Calculated properties

When a (110) surface slab of GeS4Sc5 (approx. thickness: 12 Å, orientation: {210} (parent cubic basis), substitution: Lu for outermost Sc) is calculated with PBEsol, the mean distance to the nearest neighbour is 2.530 Å, the height between the outermost atoms is 10.87 Å and the distance from a replaced site to the nearest atom of the rest of the film is 2.477 Å. When SrMgZn3O5 (space group Cm) is calculated with HSE06 (remark: doubtful: it includes the strain energy of another functional's geometry), the energy of mixing from SrMg4O5 and SrZn4O5 in the C2/m structure is -11.14 meV/atom. We ran WC on the Sb_Se defect (site 1 of 2) in monoclinic BaLi2SSe3Si (space group Cm, No. 8) (site fraction 1/12) (remark: doubtful: it includes the strain energy of another functional's geometry) and found that its substitution energy is 3.0 eV. We ran r2SCAN on Ge7Si6C3 (space group R3m) and found that its density of states within about 0.4 eV of the Fermi level is 0.120 states/eV per atom. We ran SCAN on a two-dimensional crystal of orthorhombic ordered GeS0.5Se0.5 (space group Pmc21, No. 26) (2-layer stack) and found that its computed band gap is 1.3 eV. Experimentally, bulk GeS0.5Se0.5 (alloy, Pnma) has a band gap of 1.28 eV (optical absorption). We ran SevenNet-l3i5 (machine-learned potential) on monoclinic O5Sc6 (space group C2/m, No. 12) and found that its formation energy is -2.7 eV per atom. When a (11-20) slab of trigonal AsAuLa (space group P3m1, No. 156) (d_slab = 8.8 Å) is calculated with HSE06, the computed band gap is 0.0 eV. When the In_Nb defect in tetragonal NbRh (space group P4/mmm, No. 123) (12.5% In substitution) is calculated with PBEsol, the density of states within about 0.4 eV of the Fermi level is 0.773 states/eV per atom. When a (110) slab of monoclinic AuSbTe (space group C2/c, No. 15) (d_slab = 12.6 Å) is calculated with HSE06, the ionization potential is 5.0 eV. We ran rVV10 on the neutral V_Ca defect in monoclinic Br4CaSn (space group C2/m, No. 12) (36 atoms per supercell, pure elements as reference) and found that its formation energy is 6.6 eV. When the (001) surface of V (space group Fd-3m) (4.6 Å film) is calculated with PET-OMat-S (machine-learned potential), the surface energy is 2.6 J/m². When V (bcc, Im-3m) is measured, the mean surface energy is 2.5 J/m². We ran MACE-MPA-0 (machine-learned potential) on the Si_Bi defect (next to 6 Cu) in trigonal AuBi2Cu5Sn4 (space group P3m1, No. 156) (site fraction 1/6) and found that its substitution energy is 0.2 eV.